First-principles data

Sc2Se (No. 194) was studied in r2SCAN+SOC, where its calculated energy gap equals 0.00 eV.
Within r²SCAN, ordered MgSb0.5As1.5 (No. 36) is found to have a median of the energy distribution of optical transitions of 3.546 eV.
AgO2Pt(110) (No. 12) (8.8 Å film) was studied in HISS, where its E_vac − E_CBM equals 5.88 eV.
Sb2Te2Se3 (C2/m) was studied in B1WC (remark: doubtful), where its calculated energy gap equals 0.70 eV.
Within vdW-DF-cx, PdNiZnIn (F-43m) (remark: doubtful: it includes the strain energy of another functional's geometry) is found to have a formation enthalpy of -0.31 eV per atom.
Within GGA-PBEsol, the (100) surface of BaZrIr (P4/nmm) (7.0 Å film) is found to have an electronic density of states near the Fermi level (within about 0.2 eV) of 1.458 states/eV per atom.
Within LDA, a S dopant on a Cl site in Cl2I2K2Mg (No. 139) (1 in 10) (remark: doubtful: it includes the strain energy of another functional's geometry) is found to have a ΔE_sub of 2.99 eV.
ordered AlP0.5As0.5(11-20) (No. 187) (5.5 Å film) was studied in MVS, where its E_vac − E_CBM equals 5.78 eV.
Within r2SCAN-L, a neutral S-site vacancy (next to 2 Sn and 1 Ti) in S6SnTaTi (No. 8) (27-atom cell) is found to have an electronic density of states near the Fermi level (within about 0.4 eV) of 0.289 states/eV per atom.
layered LiO2Rh(11-20) (4.6 Å film) was studied in HSE06 (remark: doubtful: the run may have ended in a false, metastable or unconverged electronic or spin state), where its E_vac − E_VBM equals 4.89 eV.
Measurements on AgNCO (Cmcm) find an optical gap of 4.0 eV (optical). Within LDA, AgNCO (Cmcm) is found to have a calculated max. energy gap near EF of 1.718 eV and a calculated energy separation between the highest filled and lowest empty states of 1.718 eV.
Neutral Si on the As site in As3MgRh6Si (No. 187) (33-atom cell) was studied in r²SCAN, where its mean outward displacement of first-shell atoms from the defect site equals -0.043 Å and its largest host-atom relaxation distance equals 0.137 Å.
An As dopant on a S site (site 2 of 2) in ordered SrS0.8Se0.2 (No. 12) (1 in 12) was studied in M05, where its calculated energy separation between the highest filled and lowest empty states equals 2.034 eV, its net spin magnetisation per cell equals 1 μB and its largest local magnetic moment (spin contribution) equals 0.325 μB.
Zn substituting for Ir in A15 V3Ir (Pm-3n) (1 in 8) was studied in r²SCAN, where its electronic density of states near the Fermi level (within about 0.4 eV) equals 0.791 states/eV per atom.
Within GGA-PBEsol, Pb4SeSn2Te5 (No. 12) is found to have a volume of 31.8 Å^3/atom.
Experimentally, undoped Li2O (Fm-3m) has a band gap of 8.0 eV. As substituting for O in Li2O (Fm-3m) (1 in 16) was studied in LDA, where its calculated max. energy gap near EF equals 2.802 eV and its calculated energy separation between the highest filled and lowest empty states equals 0.000 eV.
Within rev-vdW-DF2, Hf substituting for Al in B2 NiAl (Pm-3m) (6.25% Hf) is found to have an electronic density of states near the Fermi level (within about 0.4 eV) of 0.433 states/eV per atom.
AuPd5Sr8 (No. 82) was studied in TM, where its electronic density of states near the Fermi level (within about 0.4 eV) equals 0.493 states/eV per atom.
Co6FeGe (No. 187) was studied in r²SCAN, where its electronic density of states near the Fermi level (within about 0.4 eV) equals 0.957 states/eV per atom, its degree of spin polarisation around EF equals -68.00 % and its largest local magnetic moment (spin contribution) equals 2.923 μB.
The (100) surface of BaYNO (Pca21) (7.1 Å film) was studied in HSE06, where its E_vac − E_CBM equals 1.25 eV.
Within PET-MAD-S 1.6 (machine-learned potential), AgBCdHgSe4 (No. 82) is found to have a volume of 24.0 Å^3/atom.
Within PBEsol+U, the (100) surface of VAlO3 (P21/m) (9.8 Å film) (remark: not the ground state) is found to have an E_vac − E_CBM of 3.99 eV.
Within HISS, a Gd dopant on a Nb site in A15 Nb3Pt (No. 223) (1 in 24) is found to have an electronic density of states near the Fermi level (within about 0.4 eV) of 0.675 states/eV per atom, a degree of spin polarisation around EF of -5.39 %, a net spin magnetisation per cell of 3.749 μB and a largest local magnetic moment (spin contribution) of 7.141 μB.
S4SbSc8Ta (No. 38) was studied in TPSS (remark: doubtful: it includes the strain energy of another functional's geometry), where its mixing energy relative to Sc4SbS2 and Sc4TaS2 in the Cmcm structure equals -8.341 meV/atom.
Within optB86b-vdW, NiPt5(010) (No. 65) (17.4 Å film) is found to have a WF of 5.81 eV.
Within LDA, CoFeSb4(110) (No. 10) (11.2 Å film) is found to have an electronic density of states near the Fermi level (within about 0.2 eV) of 0.754 states/eV per atom, a degree of spin polarisation around EF of -7.94 % and a largest local magnetic moment (spin contribution) of 0.828 μB.
Neutral Bi on the Li site (site 1 of 2) in BiBr6Li2Na (No. 146) (40-atom cell, from the pure elements) was studied in vdW-DF3-opt1 (remark: doubtful: it includes the strain energy of another functional's geometry), where its formation energy E_f equals 3.80 eV.
L12 NbRh3(311) (4.6 Å film) was studied in PET-OMat-S (machine-learned potential), where its surface energy per unit area equals 2.50 J/m^2.
A sheet of Mo3S2Se3Te (Cm) (2 layers) was studied in r2SCAN+D3(BJ), where its mean nearest-neighbor separation equals 2.479 Å, its thickness d from the bottommost to the topmost atom equals 10.20 Å and its average spacing between neighboring layers equals 6.581 Å.
A neutral interstitial H atom in Ca2GaPt4Si3 (No. 115) (40-atom cell, from the pure elements) was studied in PET-OMAD-S (machine-learned potential), where its formation energy E_f equals 0.24 eV.
Ag4AuIn (No. 12) was studied in r²SCAN, where its volume equals 18.0 Å^3/atom.
Within DSH, a Ga dopant on a Ge site in GeO6Si2 (No. 15) (1 in 4) is found to have a calculated max. energy gap near EF of 6.071 eV, a net spin magnetisation per cell of 1 μB and a largest local magnetic moment (spin contribution) of 0.439 μB.